First-principles data

Task: estimate the PBEsol result for 2H-ZnS (wurtzite starting geometry).
Answer: elastic constant C33 172.7 GPa and elastic constant C44 30.09 GPa
In experiments on it, the C33 is 140 GPa (single crystal, ultrasonic) and the C44 is 28.6 GPa.

Q: What does r2SCAN give for hcp Sc?
A: The elastic constant C33 is 98.08 GPa, the elastic constant C44 is 26.95 GPa, the Poisson's ratio (Hill average) is 0.277, the longitudinal speed of sound in a polycrystal is 5.618 km/s, the transverse speed of sound in a polycrystal is 3.122 km/s and the elastic Debye temperature is 354.6 K.
In the lab, it shows a C33 of 107 GPa (single crystal), a C44 of 27.7 GPa (α, hcp, 300 K), a Poisson's ratio of 0.279 (polycrystal, 295 K), a longitudinal speed of sound of 5.57 km/s, a transverse speed of sound of 3.07 km/s (polycrystal, transducer transit time) and a Debye temperature of 346.7 K (hcp (α), value at 0 K).

Task: estimate the r2SCAN result for wurtzite CdSe.
Answer: elastic constant C33 82.31 GPa, elastic constant C44 12.85 GPa, Poisson's ratio (Hill average) 0.369, longitudinal speed of sound in a polycrystal 3.615 km/s, transverse speed of sound in a polycrystal 1.645 km/s and elastic Debye temperature 179.8 K
In the lab, CdSe (P63mc) shows a C33 of 83.6 GPa (hexagonal), a C44 of 13.17 GPa (hexagonal, single crystal, constant electric field), a Poisson's ratio of 0.37, a longitudinal speed of sound of 3.57 km/s (single crystal, low temperature, resonant Brillouin scattering), a transverse speed of sound of 1540 m/s (hexagonal, class 6mm, piezoelectrically stiffened shear mode v4D) and a Debye temperature of 181 K.

Q: What does PBEsol give for NbSiC2 (P63mc)?
A: The elastic constant C33 is 335.4 GPa and the elastic constant C44 is 63.22 GPa.